Simulation summary

| Formula | Symmetry | System | Functional | Remark | Result | experimental value |
|---|---|---|---|---|---|---|
| Bi2Sn2Ni3 | C2/m, No. 12 | -3% biaxial strain parallel to (010) | r2SCAN meta-GGA | doubtful: the k-mesh, or the interpolation on it, may be too coarse | density of states within about 0.2 eV of the Fermi level 0.420 states/eV per atom | - |
| Ge2N2O | C2/m, No. 12 | - | DFT (PBE) | - | density 5.904 g/cm³; mean distance to the nearest neighbour 1.859 Å; lattice constant a 12.36 Å; lattice constant b 3.063 Å; lattice constant c 5.794 Å; β of the conventional cell 103.9 ° | - |
| NiPS3 (nickel phosphorus trisulfide) | C2/m, No. 12 | +0.5% biaxial strain parallel to (001) | r2SCAN+rVV10 | - | lattice constant a 5.828 Å; lattice constant b 10.10 Å; lattice constant c 6.613 Å; density 3.319 g/cm³; mean distance to the nearest neighbour 2.116 Å; shortest distance from P to its first shell of neighbours 2.032 Å | NiPS3 (monoclinic layered, C2/m): a = 5.815, b = 10.087, c = 6.627 Å (powder XRD, on the paper's own axes) |
| PtCoFe6 | P4/mmm, No. 123 | +1% biaxial strain parallel to (001) | DFT (PBEsol) | - | magnetic moment 2.27 μB per atom | - |
| SrPbPCl | - | sheet | PET-OMat-S (machine-learned potential) | - | lowest optical phonon at the zone centre (negative if imaginary) 63.13 cm⁻¹ | - |
| RuAs4 | P21/c, No. 14 | -2% biaxial strain parallel to (100) | DFT (PBE) | - | volume 18.9 Å³ per atom | - |
| Zr2PbCaO6 | P4/mmm, No. 123 | - | HSE06 hybrid DFT | - | theoretical band gap 4.03 eV | - |
| MnNaCs2F6 | C2/m, No. 12 | - | r2SCAN meta-GGA | - | largest spin moment on one atom 3.740 μB | - |
| Al2Ga3InN6 | Cm, No. 8 | -1.5% biaxial strain parallel to (001) | DFT-LDA | - | longest distance from In to its first shell of neighbours 2.100 Å; strain normal to the (001) plane 1.209 % | - |
| Cu3Ir3V2 | P-4m2, No. 115 | - | DFT (PBEsol) | - | density of states within about 0.2 eV of the Fermi level 0.923 states/eV per atom; spin polarisation near the Fermi level 35.49 %; largest spin moment on one atom 0.806 μB | - |
| SnHfCaSrO6 | F-43m, No. 216 | - | revTPSS | doubtful: it includes the strain energy of another functional's geometry | formation energy -2.78 eV per atom | - |
| Re2Se3Te | P3m1, No. 156 | using the W2Se3Te cell parameters | r2SCAN meta-GGA | - | magnetic moment 0.11 μB per atom | - |